Computed values

ZrCo6Ge3Si3 in P-6m2 ((0001)-plane biaxial strain: +1%) was studied in PBEsol (remark: doubtful: the average over energy may be far from the value at the Fermi level itself, and can even change the other way), where its mean density of states in a window of roughly ±0.4 eV centred on E_F equals 0.685 states/eV per atom.
Within LDA, TiMoH in Cm is found to have a mean density of states in a window of roughly ±0.2 eV centred on E_F of 0.657 states/eV per atom and an average Fermi velocity of 4.163 10⁵ m/s.
Within r2SCAN, CsO in Immm (under an applied pressure of 1 GPa) is found to have a calculated E_g (direct) of 2.216 eV.
Within PBEsol, LuCrO3 in Pnma (at 6 GPa) (remark: not the ground state; doubtful) is found to have a minimum first-shell distance around Lu of 2.149 Å.
Within MACE-MPA-0 (machine-learned potential), Au4AlGa3O8 in P-3m1 is found to have a softest optical mode frequency at q = 0 (negative if unstable) of 25.42 cm-1.
cubic Mn3Ga in Fm-3m (under uniaxial strain of +1.5% in the [110] direction) was studied in PBEsol, where its magnetic moment per atom equals 0.01 μ_B/atom. Measurements on Mn3Ga (cubic D0_3, Fm-3m) find a saturation moment per atom of 0.133 μB (film, 300 K, on V-buffered MgO, possible atomic disorder).
InGa3TeSe3 in P3m1 was studied in r2SCAN+D4 (remark: without LO-TO splitting), where its highest phonon wavenumber at q = 0 (without LO–TO splitting) equals 296 cm-1.
ZnGaPS in R3m (ε_biax = -1.5% in the (0001) plane, all other strains zero) was studied in PBEsol, where its mean nearest-neighbour (NN) spacing equals 2.311 Å, its minimum first-shell distance around S equals 2.325 Å and its distance from sulfur to the furthest atom in its first coordination sphere equals 2.329 Å.
IrCu2In in R3m (under an applied pressure of 2.5 GPa) was studied in LDA, where its mean density of states in a window of roughly ±0.2 eV centred on E_F equals 0.471 states/eV per atom.
Within HSE06@PBE, GaN ((0001)-plane biaxial strain: +1.5%) is found to have a calculated E_gap of 3.00 eV. In the lab, unstrained GaN (P63mc) shows a band gap of 3.3 eV (298 K).
Within WC, Ir2ZnB2 in I4/mmm (-2.4% biaxial strain in the (001) plane) is found to have a volume of 10.8 Å³ per atom. Measurements on unstrained Ir2ZnB2 (I4/mmm) find a volume of 11.08 Å³/atom (diffraction).
LaAl3C3 in P6_3/mmc ((0001)-plane biaxial strain: -2.4%) was studied in PBEsol (remark: doubtful), where its energy difference ΔE with respect to the unstrained lattice equals 17.20 meV per atom.
Cu2InAlS4 in P-3m1 was studied in PBE, where its m_h* (harmonic average over directions) equals 0.770 mₑ.
Cu2GaAlO4 in P-3m1 (-2% biaxial strain in the (0001) plane) was studied in PBEsol, where its electron effective mass equals 0.54 mₑ.
Within PBE+D3(BJ), In6TeSe2S3 in Cm (-1.2% uniaxial strain along [100]) is found to have a volume of 28.7 Å³ per atom.
Within PBE, HfTaO4 in P-4m2 is found to have a mean density of states in a window of roughly ±0.2 eV centred on E_F of 0.686 states/eV per atom.
CaZn3Te4 in Amm2 was studied in PBE, where its formation energy from the elements equals -0.61 eV atom⁻¹.
fluorite-type NbH2 in Fm-3m was studied in PW91, where its mean density of states in a window of roughly ±0.2 eV centred on E_F equals 0.339 states/eV per atom, its average Fermi velocity equals 5.295 10⁵ m/s, its Hill shear modulus equals 75.86 GPa, its Hill-averaged Young's modulus equals 199.1 GPa, its elastic stiffness constant C11 equals 267.5 GPa and its elastic stiffness constant C12 equals 131.1 GPa.
Within PBE, SnHf2SiO8 in Pmmm is found to have a calculated E_gap of 2.32 eV.
Within LDA, Sn5Zn3S7Se in P3m1 (on the lattice of Cd5Zn3S7Se) is found to have a mean density of states in a window of roughly ±0.4 eV centred on E_F of 0.216 states/eV per atom.
InGaAl2O6 in R3 was studied in PBE+D3(BJ), where its Hill shear modulus equals 107.4 GPa, its Hill-averaged Young's modulus equals 272.2 GPa, its elastic stiffness constant C11 equals 383.0 GPa, its elastic stiffness constant C12 equals 153.3 GPa and its elastic stiffness constant C13 equals 98.54 GPa.
InGaNSb in Pmm2 was studied in MACE-MPA-0 (machine-learned potential) (remark: doubtful: it relaxed to a cell whose proportions differ from the given one's by over 8%; without LO-TO splitting), where its highest phonon wavenumber at q = 0 (without LO–TO splitting) equals 441 cm-1.
MgZnHf2O6 in R3 (lattice parameters set to MgZnGe2O6 values) was studied in SevenNet-l3i5 (machine-learned potential), where its elastic stiffness constant C44 equals 59.95 GPa, its VRH Poisson's ratio equals 0.408, its longitudinal wave speed c_L in a polycrystal equals 6.103 km/s, its polycrystalline shear wave velocity equals 2.408 km/s and its elastic-constant Debye temperature T_D equals 374.2 K.
Within r2SCAN, body-centered tetragonal ZnO ((001)-plane biaxial strain: +1%) is found to have a volume of 12.5 Å³ per atom. Experiment gives unstrained ZnO (P63mc) a volume of 11.90 Å³/atom (298 K, diffraction).
Ti2Ni3Si in P63/mmc was studied in PBE, where its unit-cell edge length a equals 4.816 Å and its unit-cell parameter c equals 7.530 Å.
Within PBE, MgTiO3 in I4/mcm (under an applied pressure of 6 GPa) is found to have a unit-cell edge length a of 5.245 Å, a unit-cell parameter c of 7.496 Å, a ρ_calc of 3.870 g cm⁻³, a mean nearest-neighbour (NN) spacing of 1.981 Å, a minimum first-shell distance around O of 1.874 Å and a distance from oxygen to the furthest atom in its first coordination sphere of 1.956 Å. Experimentally, MgTiO3 (R-3) at ambient pressure has a density of 3.85 g/cm³.
Al4ISe2S in Cm was studied in PET-MAD-S 1.6 (machine-learned potential), where its formation energy from the elements equals -0.39 eV atom⁻¹.
Within PBE+D3(BJ), defect chalcopyrite CdGa2Te4 in I-4 (remark: doubtful) is found to have an electron effective mass of 0.31 mₑ.
Ba3ZrSn2O9 in P-3m1 was studied in rigid-ion Morse (force field) (remark: without LO-TO splitting), where its highest phonon wavenumber at q = 0 (without LO–TO splitting) equals 844 cm-1.
TaWMo in I4mm was studied in PET-OMat-S (machine-learned potential), where its formation energy from the elements equals -0.14 eV atom⁻¹.
Within HSE06@PBE, a 2D sheet of In2GaSe3 (uniaxial strain ε_xx = +1%, x ∥ shortest lattice vector) is found to have a calculated E_g (direct) of 2.469 eV.
Within SevenNet-0 (machine-learned potential), WMo7N8 in Cm ((010)-plane biaxial strain: +1.5%) is found to have an energy difference ΔE with respect to the unstrained lattice of 8.429 meV per atom and a mean in-plane stress (negative in compression) of 8.704 GPa.